Calculated properties

| compound | space group | system | experiment | theory | remark | result |
|---|---|---|---|---|---|---|
| Ca2ZnCd3Ga2Al2 | C2, #5 | - | - | N12 | - | density of states within about 0.2 eV of the Fermi level 0.318 states/eV per atom |
| KLi3AgNBr2 | R3m, #160 | - | - | r2SCAN | - | density 3.531 g/cm³; mean distance to the nearest neighbour 2.400 Å; lattice constant a 4.107 Å; lattice constant c 32.98 Å; mean distance from Li to its nearest neighbour 2.067 Å; mean distance from Ag to its nearest neighbour 2.375 Å |
| sodium gold zirconium selenide NaAu3ZrSe4 | P-43m, #215 | - | - | PET-OMat-S+D3(BJ) (machine-learned potential) | - | longitudinal speed of sound in a polycrystal 2.590 km/s; transverse speed of sound in a polycrystal 0.731 km/s; elastic Debye temperature 83.57 K |
| CaAl2S4 (calcium thioaluminate) | R-3m, #166 | shear strain of +1.5% between the [1-100] and [0001] directions | unstrained CaAl2S4 (Fddd): band gap = 4.63 eV (single crystal, 300 K, optical energy gap) | LDA | - | calculated smallest direct gap 1.423 eV |
| V5Pd intermetallic | Cmmm, #65 | - | - | PET-OMAD-S (machine-learned potential) | - | bulk modulus 189 GPa |
| scandium indium gallium nitride Sc3In2GaN6 | P-3m1, #164 | - | - | r2SCAN | - | calculated smallest direct gap 2.818 eV |
| elemental silicon-III | - | under biaxial strain of +1.5% in the (110) plane | unstrained Si (Ia-3): volume = 18.26 Å³/atom (diffraction) | spline MEAM (force field) | - | volume 17 Å³/atom |
| Zr6Zn2AlIn3 intermetallic | I4mm, #107 | cell parameters taken from Ti6Zn2AlIn3 | - | HSE06 | - | calculated band gap 0.0 eV |
| RhRu2Al3 | P4/mmm | - | - | r2SCAN-L | - | density of states within about 0.2 eV of the Fermi level 0.609 states/eV per atom |
| Cd4SnGeO8 | C2/m, #12 | under biaxial strain of +1% in the (010) plane | - | LDA | doubtful: the gap is so narrow that the bands may be crossed or inverted | calculated band gap 0.1 eV |
| tin silicide SnSi5 | I-4m2, #119 | - | - | WC | - | shear modulus (Hill average) 51.17 GPa; Young's modulus (Hill average) 126.7 GPa; elastic constant C11 158.2 GPa; elastic constant C12 29.75 GPa; elastic constant C13 54.67 GPa |
| Mg2NiZn3 intermetallic | R-3m, #166 | - | - | PBEsol | - | formation energy -0.2 eV/atom |
| C40 vanadium disilicide | P6222, #180 | - | volume = 12.82 Å³/atom (diffraction) | r2SCAN | - | volume 12 Å³/atom |
| gallium rhodium fluoride GaRhF6 | R-3, #148 | - | - | WC | - | calculated smallest direct gap 1.498 eV |
| Mg2Zn5STe6 | R3m, #160 | - | - | vdW-DF-cx | - | calculated smallest direct gap 0.506 eV |
| B2PSb | R3m, #160 | (0001)-plane biaxial strain: +4.5%, cell clamped out of plane | - | r2SCAN | - | mean distance to the nearest neighbour 2.083 Å; shortest distance from P to its first shell of neighbours 1.951 Å; longest distance from P to its first shell of neighbours 2.182 Å |
| FeB-type titanium monosilicide | - | - | - | r2SCAN | - | bulk modulus 155 GPa |
| SC16 gallium monoarsenide | - | - | GaAs (ZnS type, F-43m): band gap = 1.35 eV (298 K) | HSE06 | - | calculated band gap 0.0 eV |
| SrCaPt3Zn intermetallic | R3m, #160 | pressure: 5 GPa | - | PET-OMAD-S (machine-learned potential) | - | lowest optical phonon at the zone centre (negative if imaginary) 79.95 cm⁻¹ |
| tin lead carbide Sn2PbC | I-42d, #122 | - | - | SG4 | - | density of states within about 0.4 eV of the Fermi level 0.266 states/eV per atom |
| rhombohedral perovskite potassium metaniobate | - | uniaxial strain ε = +1.5% along [1-100] | unstrained KNbO3 (orthorhombic, Amm2): thermal conductivity = 4 W/(m K) | r2SCAN | - | lowest optical phonon at the zone centre (negative if imaginary) 171.9 cm⁻¹; mean lattice thermal conductivity at 300 K 8.491 W/(m K); lattice thermal conductivity across the c axis at 300 K 8.746 W/(m K); lattice thermal conductivity along the c axis at 300 K 7.980 W/(m K); mean lattice thermal conductivity at 300 K with a single isotope of each element 8.539 W/(m K) |
| Ir2CuAl intermetallic | Fm-3m, #225 | - | - | PET-OMat-S (machine-learned potential) | - | volume 13 Å³/atom |
| Sr2AlO3H | I4mm, #107 | - | - | r2SCAN | - | lowest optical phonon at the zone centre (negative if imaginary) 132.3 cm⁻¹; mean electronic relative permittivity 3.535; long-wavelength refractive index (mean over directions) 1.880; birefringence (extraordinary less ordinary index) 0.022 |
| NiAgIn2 intermetallic | P-3m1, #164 | - | - | PBEsol+DMFT | - | largest lasting moment of a d shell in the paramagnet 0.041 μB; largest instantaneous moment of a d shell 0.944 μB; mass enhancement of the quasiparticles 1.110 |